* InGaAl4N6 (P3m1), +2.4% equibiaxial strain in (11-20): GGA-PBEsol ε_⊥ (normal to the (11-20) plane) -1.416 %
* NaCl-type tin arsenide: r²SCAN V/N 23.8 Å^3/atom
* cubic Laves phase MgZn2, -1% equibiaxial strain in (001): GGA-PBEsol V/N 15.7 Å^3/atom [experiment: unstrained MgZn2 (P63/mmc): volume 16.23 Å³/atom (diffraction)]
* Sr2MgIrO6 (Fm-3m): r²SCAN (remark: not the ground state) net spin moment 0.30 μB per atom